According to DFT (r2SCAN), orthorhombic Sn₂SiGeO₈ in Immm, No. 71 has an effective mass of electrons of 0.23 m₀.
At the DFT (PBE) level, neutral antisite S on the Se sublattice (S_Se) (next to 3 Mo) in trigonal MoVS₂Se₂ in P3m1, No. 156 (24-atom supercell, referenced to the pure elements) (remark: doubtful: it includes the strain energy of another functional's geometry) shows a ΔEf of -0.43 eV.
According to DFT (PBEsol), a tetragonal Ta₂Ga₃(100) slab in P4/m, No. 83 (film thickness 15.8 Å) has a mean nearest-neighbor separation of 2.656 angstrom, a geometric slab thickness excluding atomic radii of 14.88 angstrom and a minimum distance between any two atoms of 2.603 angstrom.
At the DFT (PBEsol) level, a trigonal Cd₃SSe₂(112̄0) slab in P3̄m1, No. 164 (film thickness 3.9 Å) shows an E_vac − E_CBM of 4.33 eV.
At the PET-OMat-S (machine-learned potential) level, Sn12Si7Ge in Pm shows a heat of formation of 0.13 eV atom⁻¹.
At the DFT (PBEsol) level, a (001) film of yttrium monoarsenide (YAs) (with a thickness of about 12 Å) shows a work function of 4.05 eV.
At the DFT (PBE) level, a hexagonal YNbN₂S(112̄0) slab in P6̄m2, No. 187 (film thickness 3.6 Å) (remark: doubtful: it includes the strain energy of another functional's geometry) shows a surface energy γ of 0.70 J m⁻².
At the DFT (PBEsol) level, the (100) surface of V2SeS in Pmmn (6.4 Å film) shows a mean nearest-neighbor separation of 2.288 angstrom, a geometric slab thickness excluding atomic radii of 5.455 angstrom and a minimum distance between any two atoms of 2.193 angstrom.
According to DFT (PBE), tetragonal CdZn₂S₃ in I4̄m2, No. 119 has a lattice parameter a of 3.942 angstrom, a lattice parameter c of 16.97 angstrom, a crystal density of 4.275 g cm⁻³, a mean nearest-neighbor separation of 2.398 angstrom and a minimum distance between any two atoms of 2.368 angstrom.
At the DFT (PBEsol) level, an alpha-tungstia(100) slab in P4/ncc, No. 130 (film thickness 5.3 Å) shows a mean nearest-neighbor separation of 1.771 angstrom, a geometric slab thickness excluding atomic radii of 4.910 angstrom and a minimum distance between any two atoms of 1.713 angstrom.
When bulk ZnSnO3 (R-3) is measured, the band gap is 3.7 eV (powder, optical absorption). At the DFT-LDA level, an ilmenite-type zinc tin trioxide(0001) slab in R3̄, No. 148 (film thickness 4.8 Å) shows a calculated VBM–CBM gap of 2.33 eV.
At the hybrid DFT (HSE06) level, As substituting for S in a sheet of WS2 (7.14% As) (remark: doubtful) shows a net spin magnetization integrated over the cell of 0.500 μ_B and a maximum atom-resolved spin moment of 0.065 μ_B.